Computed values

PBE predicts that NiCoIn (P6₃/mmc) has an average DOS within approximately ±0.2 eV of the Fermi level of 1.275 states/eV per atom, a spin polarisation of the electronic states near the Fermi level of -48.15 % and a largest local magnetic moment (spin contribution) of 0.812 Bohr magnetons.

PBEsol predicts that Cd₂ZnTe₃ (Imm2) (-2% biaxial strain in the (010) plane) has a cell length a of 4.388 Å, a b-axis length of 13.71 Å, a lattice parameter c of 6.240 Å, a density ρ of 5.954 g/cm3, a mean nearest-neighbor separation of 2.674 Å and a shortest Zn–neighbor distance in the first coordination shell of 2.619 Å.

PBE gives Ba2BiVO6 (I4/m) an E_form of -2.39 eV atom⁻¹.

PET-MAD-S 1.6 (machine-learned potential) gives Rb₂Mg₂SbBi (P4mm) (-1% uniaxial strain along [001]) a cell volume per atom of 34.5 Å³/atom.

MACE-MPA-0 (machine-learned potential) predicts that Nb₂Se₅ (I4/mmm) has a C44 of 4.82 GPa.

PBE predicts that an ultrathin sheet of NbMo₂ReS₈ (+1% biaxial strain in its plane) has a direction-averaged hole mass mh (harmonic mean) of 3.334 mₑ, a strain-induced change in total energy of 2.965 meV per atom and a mean normal membrane stress (tension positive) of 1.564 N/m.

r2SCAN gives NiAgCu (I4mm) (at 3 GPa) a theoretical band gap of 0.00 eV.

PBE gives CuZnO₂ (P4/mmm) a min. optical phonon freq. at Γ (imag. as negative) of 133.4 cm-1.

PET-OMat-S (machine-learned potential) predicts that MnFePt₆ (P4/mmm) has a K0 of 196 GPa.

LAK predicts that NiAs-type chromium monotelluride has an average DOS within approximately ±0.2 eV of the Fermi level of 0.392 states/eV per atom, an average Fermi velocity of 3.951 10⁵ m/s, a spin polarisation of the electronic states near the Fermi level of 100 % and a largest local magnetic moment (spin contribution) of 3.952 Bohr magnetons. Experiment gives it an ordered moment of 2.45 μB (NiAs type, for Cr).

r²SCANh gives Li2TaAsO6 (R-3) a theoretical min. direct gap of 4.411 eV.

PBEsol gives AgCu7O4 (C2/m) (+3% biaxial strain in the (001) plane) a direction-averaged hole mass mh (harmonic mean) of 0.875 mₑ, a strain-induced change in total energy of 3.073 meV per atom and a mean biaxial stress (tension positive) of 1.282 GPa.

PBE+D3(BJ) gives MgSn₅O₆ (Cm) a theoretical band gap of 0.74 eV.

r²SCAN+D3(BJ)-ATM predicts that Sc₃GaO₆ (R3) has a theoretical min. direct gap of 4.884 eV.

PET-MAD-S 1.6 (machine-learned potential) predicts that rock salt hafnium carbide (+1% uniaxial strain along [001]) has a strain-induced change in total energy of 1.821 meV per atom and a uniaxial stress (tension positive) of 4.523 GPa.

Tersoff (force field) gives wurtzite BeO (P63mc) (+1% biaxial strain in the (0001) plane) a cell volume per atom of 7.5 Å³/atom. Experimentally, unstrained BeO (P63mc) has a volume of 6.90 Å³/atom (diffraction).

revTPSS gives In₂GaAs₃ (I4̄m2) (+3% biaxial strain in the (001) plane) a cell volume per atom of 27.3 Å³/atom.

optB86b-vdW predicts that tetragonal tin monoxide (remark: without LO-TO splitting) has a highest optical phonon frequency at Γ of 449 cm-1.

PBEsol gives Eu6CdIn (P-6m2) a net magnetic moment μ of 5.55 μ_B/atom.

PET-OMat-S (machine-learned potential) gives MgMnZnN3 (Cc) an E_form of -0.35 eV atom⁻¹.

PET-OMat-S (machine-learned potential) gives ZrTaC₂ (R3̄m) an E_form of -0.84 eV atom⁻¹.

WC predicts that cubic GeTe (Fm-3m) has a theoretical min. direct gap of 0.372 eV.

PBE+D3(BJ) predicts that AlB3Sb4 (P-6m2) has a cell volume per atom of 22.4 Å³/atom.

PBEsol predicts that copper antimony disulfide (Pnma) has a longest Cu bond length in the first coordination shell of 2.288 Å.

SevenNet-l3i5 (machine-learned potential) gives an ultrathin sheet of iron(II) iodide (-1% uniaxial strain along a shortest lattice vector) a strain-induced change in total energy of 3.268 meV per atom and a uniaxial stress (tension positive) of -0.772 N/m.

HSE06@PBE predicts that Pb₃HgS₄ (P3m1) has a theoretical min. direct gap of 1.748 eV.

PBE+D3 predicts that NaLaSn₂O₆ (I4̄2m) (+2% biaxial strain in the (110) plane, other dimensions held) has a theoretical min. direct gap of 1.410 eV.

GFN1-xTB (tight binding) gives boron nitride (P6̄m2) a cell volume per atom of 9.3 Å³/atom. In the lab, BN (F-43m) shows a volume of 5.91 Å³/atom (diffraction).

PBE+U gives Cs₄MnSn₂O₇ (P1̄) a cell volume per atom of 26.2 Å³/atom.

r²SCAN+D4 gives a sheet of BiSbSe3 (+1.5% biaxial strain in its plane) (remark: doubtful) a conduction band minimum below the vacuum level of 5.21 eV.

PBEsol gives SrCuNiAs₂ (I4̄m2) (+1.5% uniaxial strain along [100]) a lattice parameter c of 10.20 Å, a density ρ of 6.769 g/cm3, a mean nearest-neighbor separation of 2.563 Å, a shortest As–neighbor distance in the first coordination shell of 2.394 Å, a longest As bond length in the first coordination shell of 2.415 Å and a mean lateral strain ε_lat of -0.508 %.

r2SCAN predicts that a sheet of Ga2Se2Te (on the lattice of Sb2Se2Te) (remark: doubtful) has an E_vac − EF of 6.19 eV.